| Compound | Space group | Case | Functional | Mean atomic volume [Å^3/atom] | experimental value |
|---|---|---|---|---|---|
| orthorhombic TlBi3O4Cl2 | Amm2 | - | r²SCAN+rVV10 | 19.5 | - |
| Ba2Ni2Zn | R-3m | - | DFT (r2SCAN) | 28.9 | - |
| monoclinic Y3BiS6 | P21 | - | DFT (r2SCAN) | 24.1 | - |
| rhombohedral KGdS2 | R-3m | - | DFT (r2SCAN) | 26.5 | volume = 26.29 Å³/atom (293 K, diffraction) |
| monoclinic Ca3AlN3 | P21/c | - | DFT (r2SCAN) | 14.5 | - |
| La3AlO | Pm-3m | - | r²SCAN+rVV10 | 25.3 | - |
| trigonal Ti6CN | P-31c | - | DFT-PBEsol | 13.8 | - |
| Hg4CdS5 | P3m1 | - | HSE06+D3 | 24.9 | - |
| AlB2-type TaB2 | P6/mmm | - | r²SCAN+rVV10 | 9.1 | volume = 8.98 Å³/atom (diffraction) |
| tetragonal AgCuZnSiTe4 | I-4 | - | DFT (r2SCAN) | 28.1 | - |
| hexagonal Sc3GaN2 | P63/mmc | - | DFT (LDA) | 13.6 | - |
| gamma-Na2MoO4 | - | - | hybrid DFT (HSE06) | 15.4 | Na2MoO4 (Fd-3m): volume = 13.50 Å³/atom (298 K, diffraction) |
| BiSc3Te2 | Immm | - | DFT-PBEsol | 25.0 | - |
| tetragonal PrIr2Si | I41/amd | - | DFT (r2SCAN) | 18.7 | - |
| double perovskite Ba2MgTeO6 | - | - | hybrid DFT (HSE06) | 13.4 | - |
| MnIn15Sb8P8 | C2 | - | r²SCAN+rVV10 | 29.4 | - |
| ZrCuSiAs-type LaZnAsO | P4/nmm | - | DFT (r2SCAN) | 19.1 | - |
| monoclinic Cu5GeO4 | P21/c | - | hybrid DFT (HSE06) | 12.2 | - |
| L12 LaPd3 | Pm-3m | no spin | DFT (r2SCAN) | 18.5 | LaPd3 (Pm-3m): volume = 18.89 Å³/atom (diffraction) |
| tetragonal Tl2HgSiSe4 | I-42m | - | DFT (r2SCAN) | 27.7 | - |
| tetragonal RuCuZn2 | P4/mmm | - | DFT (r2SCAN) | 12.9 | - |
| monoclinic Sc15NbGe32 | Cm | - | DFT (r2SCAN) | 18.2 | - |
| monoclinic La24HfTi11O60 | Pm | - | DFT (r2SCAN) | 15.6 | - |
| Cu2S | P43212 | - | r²SCAN+rVV10 | 14.3 | volume = 15.02 Å³/atom (diffraction) |